Computed values

1. Zn2Cd3S4Se [Imm2]: r2SCAN volume 19 Å³ per atom
2. MoTiSe2Te2 [P3m1], at 1.5 GPa: r2SCAN+rVV10 volume 23 Å³ per atom
3. CuCo2Ti3 [P4/mmm]: EAM (force field) volume 14 Å³ per atom
4. CdAgSeF [P4/nmm]: TM volume 17 Å³ per atom
5. Pt4Ce3Ge2Si2 [Immm], pressure: 4.5 GPa: PBEsol volume 18 Å³ per atom
6. PtTi4Hf2Sb [Pm]: PBEsol volume 17 Å³ per atom
7. CoBiO3 [Pm-3m]: LDA (remark: doubtful) volume 11 Å³ per atom
8. PbAlAgS4 [C2]: HSE06 volume 25 Å³ per atom
9. C4Br4S3 [P-1], +0.75% biaxial strain in the (010) plane: r2SCAN+D3(BJ) volume 23 Å³ per atom
10. CS2 [Cmce]: rVV10 volume 25 Å³ per atom
11. C4H6Cl10Ge4 [P-1]: r2SCAN+D3(BJ) volume 19 Å³ per atom
12. GeSi5N8 [F-43m]: PBEsol volume 9 Å³ per atom
13. TaP [Cmcm]: PBEsol volume 15 Å³ per atom
14. Pu2O2S [P-3m1]: r2SCAN volume 18 Å³ per atom [observed: volume 18.13 Å³/atom (diffraction)]
15. CuAl [Cmcm]: N12 volume 14 Å³ per atom [observed: CuAl (C2/m): volume 14.03 Å³/atom (diffraction)]
16. In5GaP3Sb3 [P3m1], +2.4% uniaxial strain along [0001]: PBEsol volume 29 Å³ per atom